DFT-r2SCAN predicts that CuAgHgSnSe2Te2 [C2] ((010) plane strained biaxially by +1.6%) (remark: without LO-TO splitting) has a highest zone-center phonon of 200 cm-1.

LC-ωPBE+SOC gives K2CaPbBr6 [R3] (remark: without LO-TO splitting) a highest zone-center phonon of 181 cm-1.

DFT-r2SCAN gives B2PSb [R3m] (uniaxially strained by -1% along [11-20]) (remark: without LO-TO splitting) a highest zone-center phonon of 784 cm-1.

DFT-PBEsol predicts that Rb4Au4Se2TeS [Imm2] (remark: without LO-TO splitting) has a highest zone-center phonon of 330 cm-1.

HSE12s predicts that ScGe2 [Cmcm] (+2% biaxial strain in the (001) plane, other dimensions held) (remark: without LO-TO splitting) has a highest zone-center phonon of 265 cm-1.

DFT-r2SCAN predicts that Sr2CdO2ClBr [I4mm] (in the Sr2ZnO2ClBr lattice) (remark: without LO-TO splitting) has a highest zone-center phonon of 772 cm-1.

DFT-PBEsol gives Cd4Hg3S6Se [R3m] (at 4 GPa) (remark: without LO-TO splitting) a highest zone-center phonon of 316 cm-1.

optB88-vdW predicts that Ba3AsBr3 [Pm-3m] (remark: without LO-TO splitting) has a highest zone-center phonon of 128 cm-1.

DFT-r2SCAN gives Ca4MgTe5 [Immm] ((001) plane strained biaxially by +2%) (remark: without LO-TO splitting) a highest zone-center phonon of 212 cm-1.

DFT-PBEsol gives LaScO3 [P-6m2] (remark: without LO-TO splitting) a highest zone-center phonon of 648 cm-1.

DFT-PBEsol gives L12 TiPt3 (uniaxially strained by +2% along [111]) (remark: without LO-TO splitting) a highest zone-center phonon of 182 cm-1.

When unstrained SrTiO3 (cubic perovskite, Pm-3m) is measured, the highest zone-centre phonon is 546.1 cm⁻¹ (single crystal, 300 K, FTIR reflectivity). DFT-PBEsol predicts that tetragonal SrTiO3 (uniaxially strained by -1% along [100]) (remark: without LO-TO splitting) has a highest zone-center phonon of 824 cm-1.

DFT-r2SCAN predicts that BaNiO3 [P63mc] (+0.8% uniaxial strain along [1-100]) (remark: without LO-TO splitting) has a highest zone-center phonon of 647 cm-1.

PET-OMAD-S (machine-learned potential) predicts that Al4SiC4 [P63mc] ((0001) plane strained biaxially by +1.5%) (remark: without LO-TO splitting) has a highest zone-center phonon of 867 cm-1.

PET-OMAD-S (machine-learned potential) predicts that Hg2Zn3S3Te2 [R3m] (remark: without LO-TO splitting) has a highest zone-center phonon of 319 cm-1.

DFT-HSE06 predicts that CuInAl3GaO8 [R3m] (-0.5% biaxial strain in the (0001) plane) (remark: without LO-TO splitting) has a highest zone-center phonon of 793 cm-1.

DFT-PBEsol predicts that Sb2SO6 [C2/c] (-2.25% equibiaxial strain in (010), other strain components zero) (remark: without LO-TO splitting) has a highest zone-center phonon of 1112 cm-1.

DFT-PBEsol gives RbNa2AgO2 [Pnnm] (remark: without LO-TO splitting) a highest zone-center phonon of 564 cm-1.

DFT-r2SCAN predicts that V3Co2Ir [C2/m] (remark: without LO-TO splitting) has a highest zone-center phonon of 280 cm-1.

r2SCAN+D3(BJ) gives Ti2NbTe2 [I4/mmm] (remark: without LO-TO splitting) a highest zone-center phonon of 260 cm-1.

MACE-MPA-0+D3(BJ) (machine-learned potential) gives ZnIn2SiN4 [I-42m] (in the ZnIn2GeN4 lattice) (remark: without LO-TO splitting) a highest zone-center phonon of 711 cm-1.

SevenNet-0 (machine-learned potential) predicts that SrRuNi [Imma] (remark: without LO-TO splitting) has a highest zone-center phonon of 196 cm-1.

DFT (LDA) predicts that VWRhAu [Pmmm] (remark: without LO-TO splitting) has a highest zone-center phonon of 250 cm-1.

DFT-r2SCAN predicts that Hf6NiGe2 [P-62m] (uniaxially strained by -0.5% along [0001]) (remark: without LO-TO splitting) has a highest zone-center phonon of 227 cm-1.

HISS predicts that Cu2AlSi2 [P-3m1] (remark: without LO-TO splitting) has a highest zone-center phonon of 305 cm-1.

HSE06+D3 gives PH4Br [P4/nmm] (+3% shear, axes [100] and [001]) (remark: without LO-TO splitting) a highest zone-center phonon of 2501 cm-1.

DFT-r2SCAN predicts that MgCd3O4 [P-43m] (remark: without LO-TO splitting) has a highest zone-center phonon of 504 cm-1.

r2SCAN+D3(BJ) gives PdO2 [P63mc] ((0001) plane strained biaxially by +0.5%) (remark: without LO-TO splitting) a highest zone-center phonon of 606 cm-1.

DFT-r2SCAN predicts that MgWRh2 [P4/mmm] (remark: without LO-TO splitting) has a highest zone-center phonon of 291 cm-1.

DFT-PBEsol gives Hf6Ga2C [P4/mmm] (remark: without LO-TO splitting) a highest zone-center phonon of 640 cm-1.

DFT-PBEsol predicts that InGa2N2As [P3m1] (at p = 15 GPa) (remark: without LO-TO splitting) has a highest zone-center phonon of 699 cm-1.

DFT (LDA) predicts that Sn2CuIn [P4/mmm] (remark: without LO-TO splitting) has a highest zone-center phonon of 138 cm-1.